First-principles data

crystal, symmetry, system, functional, remark, result, experimental value
rock-salt magnesium sulfide, -, -, WC, -, calculated widest gap near the Fermi level 2.729 eV; calculated gap between filled and empty levels 2.729 eV, -
PbSi4C5, "R3m, rhombohedral", "C-site N (N_C) (site 3 of 5), 1 in 15", revTPSS, -, calculated widest gap near the Fermi level 0.476 eV; calculated gap between filled and empty levels 0.000 eV, -
tantalum pentoxide (Ta2O5), "Cmmm, orthorhombic", "neutral Ta vacancy (V_Ta), under +1.5% of biaxial strain in the (001) plane, 42-atom cell", HSE06, -, calculated widest gap near the Fermi level 1.464 eV; calculated gap between filled and empty levels 0.704 eV; net spin moment of the cell 3 μB; largest spin moment on one atom 1.280 μB, "undoped Ta2O5 (Amm2): band gap 4.0 eV (powder, diffuse reflectance)"
monoclinic hafnium oxide, -, -, HSE06@PBE, -, calculated widest gap near the Fermi level 5.892 eV; calculated gap between filled and empty levels 5.892 eV, band gap 5.8 eV (monoclinic)
In5P2As3, Cm, "neutral As-on-P antisite (site 1 of 2), 30-atom cell", HSE03, -, calculated widest gap near the Fermi level 0.320 eV; calculated gap between filled and empty levels 0.320 eV, "In5P2As3 (alloy, F-43m): band gap 0.79 eV (film, 77 K, photoluminescence)"
sodium silver lithium sulfide (NaAg3Li4S4), "P-43m, cubic", -, PBE, -, calculated widest gap near the Fermi level 1.063 eV; calculated gap between filled and empty levels 1.063 eV, -
HZO (HfZrO4), "P21/m, monoclinic", "neutral Hf on the Zr site (Hf_Zr), 24-atom cell", TPSS, -, calculated widest gap near the Fermi level 4.463 eV; calculated gap between filled and empty levels 4.463 eV, -
Ge5Si3, "Cm, monoclinic", "neutral Si on the Ge site (Si_Ge) (site 4 of 10), 32-atom cell", r2SCAN0, -, calculated widest gap near the Fermi level 1.557 eV; calculated gap between filled and empty levels 1.557 eV, -
Be4TeSe3, P-43m, "neutral Be interstitial, 32-atom cell", r2SCAN+rVV10, -, calculated widest gap near the Fermi level 0.995 eV; calculated gap between filled and empty levels 0.995 eV, -
antiferroelectric orthorhombic lead hafnate, -, -, HSE06, -, calculated widest gap near the Fermi level 3.741 eV; calculated gap between filled and empty levels 3.741 eV, "band gap 3.4 eV (perovskite, optical measurement)"
Ge3Si3N8, "Imm2, orthorhombic", "Ge-site Al (Al_Ge) (6-fold site), 1 in 6", mBJ, -, calculated widest gap near the Fermi level 3.622 eV; calculated gap between filled and empty levels 0.000 eV, -
HfZrS2Se2, "P-3m1, trigonal", -, r2SCAN+rVV10, -, calculated widest gap near the Fermi level 0.569 eV; calculated gap between filled and empty levels 0.569 eV, -
WMoSeTe3, "P3m1, trigonal", -, PBE0, -, calculated widest gap near the Fermi level 1.772 eV; calculated gap between filled and empty levels 1.772 eV, -
bismuth tellurochloride (BiTeCl), "P63mc, hexagonal", under +4.5% of biaxial strain in the (0001) plane (on the ordered crystal's own axes), HSE06, -, calculated widest gap near the Fermi level 1.363 eV; calculated gap between filled and empty levels 1.363 eV, "unstrained BiTeCl (polar hexagonal layered, P63mc): band gap 0.7 eV (optical spectroscopy)"
hexagonal H2CdO2, -, "neutral native O interstitial (O_i), under -1.6% of biaxial strain in the (0001) plane (on the ordered crystal's own axes), 45-atom cell", HSE06, -, calculated widest gap near the Fermi level 3.207 eV; calculated gap between filled and empty levels 3.207 eV, "H2CdO2 (P-3m1): band gap 4.45 eV (nanostructure, 40 nm, optical absorption)"
magnesium zinc oxide (MgZnO2), "Cm, monoclinic", under -2% of biaxial strain in the (10-10) plane, HSE06@PBE, -, calculated widest gap near the Fermi level 3.477 eV; calculated gap between filled and empty levels 3.477 eV, "MgZnO2 (alloy, P63mc): band gap 4.5 eV (film)"
lithium tin trichloride (LiSnCl3), "R3c, rhombohedral", "Li-site Mg (Mg_Li), 1 in 6", HSE06@PBE, -, calculated widest gap near the Fermi level 2.651 eV; calculated gap between filled and empty levels 1.291 eV; net spin moment of the cell 1 μB; largest spin moment on one atom 0.245 μB, -
Cd4SnSiO8, "F-43m, cubic", "Cd-site Al (Al_Cd), 12.5% Al", revTPSS, -, calculated widest gap near the Fermi level 0.301 eV; calculated gap between filled and empty levels 0.000 eV, -
Ba2NaAgCu2O4, "P-1, triclinic", "Cu-site Pd (Pd_Cu) (6-fold site), 1 in 6", HSE06, doubtful, calculated widest gap near the Fermi level 1.605 eV, -
aluminum chloride (AlCl3), "R-3c, rhombohedral", -, PBE, -, calculated widest gap near the Fermi level 3.204 eV; calculated gap between filled and empty levels 3.204 eV, -
InGa3Se2S2, "P3m1, trigonal", "neutral Ga on the In site (Ga_In), 32-atom cell", vdW-DF2, -, calculated widest gap near the Fermi level 0.854 eV; calculated gap between filled and empty levels 0.854 eV, -
Bi3SbSe2Te4, Cm, -, HSE06@PBE, -, calculated widest gap near the Fermi level 0.869 eV; calculated gap between filled and empty levels 0.869 eV, -
magnesium oxide (MgO), "R-3m, rhombohedral", under -2.4% of biaxial strain in the (111) plane, LAK, -, calculated widest gap near the Fermi level 5.940 eV; calculated gap between filled and empty levels 5.940 eV, unstrained MgO (Fm-3m): band gap 7.77 eV
lithium niobium sulfide (Li3NbS4), "P-43m, cubic", "Li-site Ga (Ga_Li), 8.33% Ga", HSE06@PBE, -, calculated widest gap near the Fermi level 2.531 eV; calculated gap between filled and empty levels 2.531 eV, -
alpha-lithium aluminate, "R-3m, rhombohedral", "neutral Li vacancy (V_Li), under -0.75% of biaxial strain in the (0001) plane ({111} on the underlying cubic axes), 28-atom cell", PBEsol, -, calculated widest gap near the Fermi level 6.645 eV; calculated gap between filled and empty levels 0.000 eV, -
half-Heusler ZrPdSn, -, "neutral interstitial O atom (O_i), 24-atom cell", LAK, -, calculated widest gap near the Fermi level 0.384 eV; calculated gap between filled and empty levels 0.384 eV, -
titanium nickel aluminum antimonide (Ti2Ni2AlSb), "R3m, rhombohedral", -, HSE06, -, calculated widest gap near the Fermi level 0.882 eV; calculated gap between filled and empty levels 0.882 eV, -
Al3As2Sb, P3m1, -, HSE06, -, calculated widest gap near the Fermi level 1.363 eV; calculated gap between filled and empty levels 1.363 eV, -
barium zirconium titanium oxide (Ba2ZrTiO6), "P4mm, tetragonal", "neutral O vacancy (V_O) (next to 2 Zr), 30-atom cell", PBE, -, calculated widest gap near the Fermi level 2.141 eV; calculated gap between filled and empty levels 0.000 eV, "undoped Ba2ZrTiO6 (alloy, Pm-3m): band gap 3.3 eV (diffuse reflectance)"
ferroelectric lithium tantalate, -, "neutral Ta on the Li site (Ta_Li), 40-atom cell", HSE06@PBE, -, calculated widest gap near the Fermi level 3.672 eV; calculated gap between filled and empty levels 0.903 eV; net spin moment of the cell 2 μB; largest spin moment on one atom 0.687 μB, undoped LiTaO3 (R3c): band gap 4.8 eV
Li4BaSe2I2, "P4/mmm, tetragonal", "Se-site Bi (Bi_Se), 1 in 8", HSE06@PBE, -, calculated widest gap near the Fermi level 1.101 eV; calculated gap between filled and empty levels 1.101 eV; net spin moment of the cell 1 μB; largest spin moment on one atom 0.241 μB, -
WMo3Se5Te3, "P3m1, trigonal", "neutral Se vacancy (V_Se) (site 2 of 5), 36-atom cell", rev-vdW-DF2, -, calculated widest gap near the Fermi level 0.323 eV; calculated gap between filled and empty levels 0.323 eV, -